Calculated properties

Crystal & Symmetry & Case & expt. & Functional & Remark & Result \\
\hline
TiZnIn2 & P4/mmm & Mn substituting for Ti, 25% Mn & - & DFT-PBEsol & - & density of states N(E) averaged over approximately E$_F$ ± 0.4 eV 0.505 states/eV per atom; near-E$_F$ spin polarization 16.23 %; net spin magnetisation per cell 3.376 μ_B; largest atomic spin magnetic moment 3.438 μ_B \\
CaAg$_4$Sb & F$\bar{4}$3m & - & - & DFT-HSE06 & - & density of states N(E) averaged over approximately E$_F$ ± 0.4 eV 0.340 states/eV per atom \\
SrAgBi & F-43m & (110) surface, 5.0 Å film & - & HISS+SOC & - & E$_{vac}$ − E$_{CBM}$ 2.73 eV \\
Hf$_2$IrCo$_2$(100) surface & P4/mbm & 9.9 Å film & - & DFT-PBEsol & - & near-E$_F$ spin polarization -28.44 %; largest atomic spin magnetic moment 1.359 μ_B \\
YbCuAs2 & P4/nmm & (100) surface, 7.8 Å film & - & HSEsol & - & work function Φ 4.63 eV \\
Fr2SiCl6 & Fm-3m & - & - & r2SCAN+D3(BJ) & - & theoretical widest DOS gap near the Fermi level E$_F$ 3.906 eV; theoretical gap between the highest occupied and lowest unoccupied levels 3.906 eV \\
Ni3AgSn2Bi & Cm & - & - & DFT (LDA) & - & theoretical E$_{gap}$ 0.00 eV \\
BaScP$_2$O$_8$ & P$\bar{3}$m1 & neutral P monovacancy (V$_{\mathrm{P}}$), 36-atom cell, from the pure elements & - & TM & doubtful: it includes the strain energy of another functional's geometry & formation energy 13.90 eV \\
IrPdSi$_2$(010) surface & Pmc2$_1$ & 12.1 Å film & - & r2SCAN+SOC & - & density of states N(E) averaged over approximately E$_F$ ± 0.2 eV 0.203 states/eV per atom \\
PdCo$_2$NiGe$_2$(11$\bar{2}$0) surface & P3m1 & 6.0 Å film & - & DFT-HSE06 & doubtful & work function Φ 4.64 eV \\
Li4IrO4 & I4/m & - & - & DFT-PBEsol & not the ground state & cell volume per atom 10.3 Å³ per atom \\
Mg$_3$ZrCu$_4$ & R$\bar{3}$m & Zr-site Sc (Sc$_{\mathrm{Zr}}$), 1 in 4 & - & r2SCAN+SOC & - & density of states N(E) averaged over approximately E$_F$ ± 0.4 eV 0.422 states/eV per atom \\
Ni5Al3 & Pbam & (100) surface, 12.4 Å film & - & DFT-HSE06 & - & work function Φ 4.40 eV \\
Au$_4$Ag & C2/m & Au-site Cd (Cd$_{\mathrm{Au}}$), 1 in 24 & - & PET-MAD-S 1.6 (machine-learned potential) & - & substitutional energy -0.49 eV \\
Zr2Ta2WC5 & C2/m & (100) surface, 13.8 Å film & - & DFT-r2SCAN & - & theoretical E$_{gap}$ 0.00 eV \\
Fe$_2$Pd$_6$Ag(001) surface & C2/m & 7.6 Å film & - & DFT-PBEsol & - & surface energy 2.12 J/m^2 \\
ordered GaAs$_{0.75}$Sb$_{0.25}$ & P1 & Ga-site Fe (Fe$_{\mathrm{Ga}}$) (site 8 of 8), 1 in 16 & - & DFT-PBEsol & doubtful: the moment doesn't fit the electron count, so bands are partly filled on this k-mesh & net spin magnetisation per cell 3.143 μ_B; largest atomic spin magnetic moment 2.706 μ_B \\
In$_4$Sn$_5$ & I4/mmm & - & - & vdW-DF2 & doubtful & density of states N(E) averaged over approximately E$_F$ ± 0.4 eV 0.465 states/eV per atom \\
ordered Hf$_{0.5}$ZrTi$_{0.5}$N & Amm2 & N-site C (C$_{\mathrm{N}}$) (next to 2 Hf, 2 Ti and 2 Zr), 1 in 8 & - & MS1 & - & density of states N(E) averaged over approximately E$_F$ ± 0.4 eV 0.498 states/eV per atom \\
PbCdSTe & R3m & - & - & PET-OMat-S (machine-learned potential) & - & softest optical mode frequency at q = 0 (negative if unstable) 54.23 cm-1 \\
Zn$_2$Ga$_2$Al$_3$ & C2/m & - & - & r2SCAN-L & - & density of states N(E) averaged over approximately E$_F$ ± 0.2 eV 0.370 states/eV per atom \\
Ag$_3$Cu$_2$(110) surface & I4/mmm & 5.9 Å film & - & r2SCAN+D4 & doubtful & density of states N(E) averaged over approximately E$_F$ ± 0.2 eV 0.325 states/eV per atom \\
weberite-type Gd$_3$TaO$_7$ & C222$_1$ & O-site Se (Se$_{\mathrm{O}}$) (site 3 of 5), 1 in 28 & - & DFT-r2SCAN & - & net spin magnetisation per cell 84 μ_B; largest atomic spin magnetic moment 6.920 μ_B \\
CsAgSe$_4$ & P2$_1$2$_1$2$_1$ & - & volume = 30.79 Å³/atom (diffraction) & DFT-r2SCAN & - & cell volume per atom 31.9 Å³ per atom \\